## Ni2ScSi3 (I4/mmm)
r²SCAN results
nearest neighbours (Ni–Si): 2.22 Å
nearest neighbours (Sc–Si): 2.86 Å

## Cr2MnO8Pt (Cmmm)
r2SCAN+U results
site moments (Mn): -2.44 μB
site moments (Pt): -0.15 μB
site moments (Cr): 1.99 μB

## AgCs2P (Cmcm)
r2SCAN+rVV10 results
elastic constant (C11): 47.7 GPa
elastic constant (C12): 12.5 GPa
elastic constant (C13): 9.4 GPa
elastic constant (C22): 35.7 GPa
elastic constant (C23): 20.4 GPa
elastic constant (C33): 33.4 GPa

## lanthanum ditelluride (LaTe2) (Immm)
r2SCAN+rVV10 results
electrons per atom (filled shells, La 5d): 1.9
electrons per atom (filled shells, La 4f): 0.2
band centre from the valence band top (filled shells, La 4f): -1.04 eV
electrons per atom (filled shells, Te 5s): 1.7
band centre from the valence band top (filled shells, Te 5s): -10.38 eV
electrons per atom (filled shells, Te 5p): 4.4

## AuCuLaMg (F-43m), 197Au Mössbauer effect
r²SCAN results
quadrupole splitting (Au): 0.00 mm/s

## Ni2Sn2VY (Pmn21)
r²SCAN results
electron effective mass: 1.30 electron masses

## Cu3NaO12Ru4 (Im-3)
r²SCAN results
remark: metallic, and in good metals electrons carry most of the heat
bulk over shear modulus: 2.27
longitudinal sound speed: 7.50 km/s
transverse sound speed: 3.95 km/s
mean sound speed: 4.42 km/s
Debye temperature: 610 K
minimum lattice thermal conductivity: 1.8 W/(m K)
measured: Debye temperature = 529 K (polycrystal, calorimetric, T³ term of the heat capacity)

## MnRuSi2 (P4/mmm)
r²SCAN results
magnetic moment: 0.14 μB per atom

## MFM-300(V) (C16H8O10V2)
r2SCAN+rVV10 results
magnetic moment: 0.00 μB per atom

## Ga3GePt4Y2 (P-4m2)
r²SCAN results
states at Fermi level with spin-orbit coupling: 0.30 per eV per atom

## Ti2TaW (Imma)
r²SCAN results
formation energy: 0.05 eV per atom

## F6LaPd (Fm-3m)
r²SCAN results
mean Bader basin volume (La): 19.6 Å³
mean Bader basin volume (Pd): 12.2 Å³
mean Bader basin volume (F): 17.0 Å³